With HSE06, we obtain for Al-site Cd in Ga3AlSb4 (#6) (1 in every 4 substituted) a theoretical widest band gap in the vicinity of the Fermi level of 0.585 eV and a theoretical highest occupied to lowest unoccupied eigenvalue gap of 0.000 eV. Calculations on neutral Ge on the Si site (site 2 of 5) in GeSi5 (#186) (cell size N_atoms = 48) with GFN1-xTB (tight binding) yield a theoretical widest band gap in the vicinity of the Fermi level of 0.297 eV and a theoretical highest occupied to lowest unoccupied eigenvalue gap of 0.297 eV. Calculations on neutral O in an interstitial position in In4Al3Sb7 (#8) (cell size N_atoms = 42) with HSE06 yield a theoretical widest band gap in the vicinity of the Fermi level of 0.574 eV and a theoretical highest occupied to lowest unoccupied eigenvalue gap of 0.574 eV. Calculations on Cd2ZnSSe2 (#156) with DD-PBE0 yield a theoretical widest band gap in the vicinity of the Fermi level of 1.700 eV and a theoretical highest occupied to lowest unoccupied eigenvalue gap of 1.700 eV. With PBEsol, we obtain for Al-site Cd (site 2 of 3) in ScIn2Al3N6 (#8) (1 in every 9 substituted) a theoretical widest band gap in the vicinity of the Fermi level of 1.413 eV and a theoretical highest occupied to lowest unoccupied eigenvalue gap of 0.000 eV. Calculations on Cs-site K in Cs2PdHgCl6 (#139) (1 in every 6 substituted) with HSE06 yield a theoretical widest band gap in the vicinity of the Fermi level of 2.369 eV and a theoretical highest occupied to lowest unoccupied eigenvalue gap of 2.369 eV. Calculations on Cd-site Zr in chalcopyrite CdGeP2 (1 in every 16 substituted) with DD-RSH-CAM yield a theoretical widest band gap in the vicinity of the Fermi level of 0.751 eV, a theoretical highest occupied to lowest unoccupied eigenvalue gap of 0.694 eV, a M_tot per cell of 2 Bohr magnetons and a largest on-site spin moment of 0.703 Bohr magnetons. In the lab, undoped CdGeP2 (chalcopyrite, I-42d) shows a band gap of 1.8 eV (298 K). Calculations on Bi substituting for In in InGaZnO4 (R3m) (1 in 4) with TPSSh yield a theoretical widest band gap in the vicinity of the Fermi level of 1.944 eV and a theoretical highest occupied to lowest unoccupied eigenvalue gap of 1.944 eV. Experimentally, undoped InGaZnO4 (R-3m) has a band gap of 3.5 eV (single crystal). With HSE06, we obtain for Pb5SnS5Te (P3m1) a theoretical widest band gap in the vicinity of the Fermi level of 0.359 eV and a theoretical highest occupied to lowest unoccupied eigenvalue gap of 0.359 eV. Calculations on Nb-site Pb (site 1 of 2) in NbS3-I (1 in every 8 substituted) with HSE06+D3(BJ) yield a theoretical widest band gap in the vicinity of the Fermi level of 0.551 eV and a theoretical highest occupied to lowest unoccupied eigenvalue gap of 0.000 eV. Experiment gives undoped NbS3 (P-1) a band gap of 1.0 eV (photoconduction edge). With PBEsol, we obtain for MgHgTe2 (#15) a theoretical widest band gap in the vicinity of the Fermi level of 0.950 eV and a theoretical highest occupied to lowest unoccupied eigenvalue gap of 0.950 eV. With SG4, we obtain for Zn-site In in Cd2Zn2S3Se (#38) (1 in every 8 substituted) a theoretical widest band gap in the vicinity of the Fermi level of 0.788 eV and a theoretical highest occupied to lowest unoccupied eigenvalue gap of 0.000 eV. With HSE06, we obtain for Ge-site Sb (site 1 of 2) in CdSnGe2O7 (#74) (1 in every 8 substituted) a theoretical widest band gap in the vicinity of the Fermi level of 2.106 eV and a theoretical highest occupied to lowest unoccupied eigenvalue gap of 0.000 eV. With HSE06, we obtain for In2Al6AsSb7 (#156) a theoretical widest band gap in the vicinity of the Fermi level of 0.604 eV and a theoretical highest occupied to lowest unoccupied eigenvalue gap of 0.604 eV. With HSE12s, we obtain for Cr substituting for Zn in ZnTe (P6422) (1 in 12) a theoretical widest band gap in the vicinity of the Fermi level of 1.027 eV, a theoretical highest occupied to lowest unoccupied eigenvalue gap of 1.027 eV, a M_tot per cell of 4 Bohr magnetons and a largest on-site spin moment of 3.814 Bohr magnetons. In the lab, undoped ZnTe (phase not stated) shows a band gap of 2.25 eV (direct, mainly room-temperature values). Calculations on Ga5AlP5As (P3m1) with HSE06 yield a theoretical widest band gap in the vicinity of the Fermi level of 1.873 eV and a theoretical highest occupied to lowest unoccupied eigenvalue gap of 1.873 eV. Calculations on the neutral Hf vacancy in Hf2WIrO8 (#65) (cell size N_atoms = 24) with AM05 yield a theoretical widest band gap in the vicinity of the Fermi level of 0.384 eV and a theoretical highest occupied to lowest unoccupied eigenvalue gap of 0.000 eV. With HLE17, we obtain for Te-site Se (site 5 of 7) in Cd5Zn2Te7 (#160) (1 in every 21 substituted) a theoretical widest band gap in the vicinity of the Fermi level of 1.316 eV and a theoretical highest occupied to lowest unoccupied eigenvalue gap of 1.316 eV. Calculations on Sn3Ge4SeTe6 (#160) with r2SCAN+rVV10 yield a theoretical widest band gap in the vicinity of the Fermi level of 0.283 eV and a theoretical highest occupied to lowest unoccupied eigenvalue gap of 0.283 eV. With PBEsol, we obtain for Ga substituting for Ti in TiSi2C3 (P3m1) (1 in 9) a theoretical widest band gap in the vicinity of the Fermi level of 1.291 eV and a theoretical highest occupied to lowest unoccupied eigenvalue gap of 0.000 eV. Calculations on a neutral H interstitial in Al7As6Sb (R3m) (42-atom cell) with r2SCAN+D3(BJ) yield a theoretical widest band gap in the vicinity of the Fermi level of 1.022 eV and a theoretical highest occupied to lowest unoccupied eigenvalue gap of 0.000 eV. With DD-r2SCANH, we obtain for Cu2InAlTe4 (#121) a theoretical widest band gap in the vicinity of the Fermi level of 1.163 eV and a theoretical highest occupied to lowest unoccupied eigenvalue gap of 1.163 eV. With DD-r2SCANH, we obtain for GaAl2P3 (#156) a theoretical widest band gap in the vicinity of the Fermi level of 2.603 eV and a theoretical highest occupied to lowest unoccupied eigenvalue gap of 2.603 eV. Calculations on SrCa3Sn4O12 (Pm) with DD-r2SCANH yield a theoretical widest band gap in the vicinity of the Fermi level of 5.235 eV and a theoretical highest occupied to lowest unoccupied eigenvalue gap of 5.235 eV. With r²SCAN, we obtain for O-site H (site 1 of 3) in langasite-type Ba3Ga3Si2NbO14 (2.38% H doping) (remark: doubtful: a missing or small moment may come from starting with too little spin, or none) a theoretical widest band gap in the vicinity of the Fermi level of 4.160 eV and a theoretical highest occupied to lowest unoccupied eigenvalue gap of 0.000 eV. With r2SCAN+D3(BJ)-ATM, we obtain for Ca-site Na in titanite-type CaGe2O5 (#15) (1 in every 4 substituted) a theoretical widest band gap in the vicinity of the Fermi level of 2.912 eV and a theoretical highest occupied to lowest unoccupied eigenvalue gap of 0.396 eV. With PBEsol, we obtain for S substituting for N in pyrite-type GeN2 (Pa-3) (1 in 16) a theoretical widest band gap in the vicinity of the Fermi level of 1.419 eV and a theoretical highest occupied to lowest unoccupied eigenvalue gap of 0.000 eV. With HSE06+D3(BJ), we obtain for the neutral H vacancy (site 2 of 3) in LiYB4H16 (#111) (cell size N_atoms = 44) a theoretical widest band gap in the vicinity of the Fermi level of 2.781 eV, a theoretical highest occupied to lowest unoccupied eigenvalue gap of 2.359 eV, a M_tot per cell of 1 Bohr magnetons and a largest on-site spin moment of 0.303 Bohr magnetons. With HSE06+D3(BJ), we obtain for the neutral Sn self-interstitial in SnPtS4 (#164) (cell size N_atoms = 36) a theoretical widest band gap in the vicinity of the Fermi level of 0.216 eV and a theoretical highest occupied to lowest unoccupied eigenvalue gap of 0.000 eV. Calculations on CdHg3Zn3Te7 (#160) with r²SCAN yield a theoretical widest band gap in the vicinity of the Fermi level of 0.322 eV and a theoretical highest occupied to lowest unoccupied eigenvalue gap of 0.322 eV. With mBJ, we obtain for Pb substituting for Si in Ag2ZnSiO4 (Pc) (1 in 4) a theoretical widest band gap in the vicinity of the Fermi level of 1.387 eV and a theoretical highest occupied to lowest unoccupied eigenvalue gap of 1.273 eV. Calculations on Ce-site W in ceria (CeO2) (#225) (1 in every 16 substituted) with HSE06 yield a theoretical widest band gap in the vicinity of the Fermi level of 2.673 eV, a theoretical highest occupied to lowest unoccupied eigenvalue gap of 0.542 eV, a M_tot per cell of 2 Bohr magnetons and a largest on-site spin moment of 1.343 Bohr magnetons. Experimentally, undoped CeO2 (Fm-3m) has a band gap of 3.19 eV.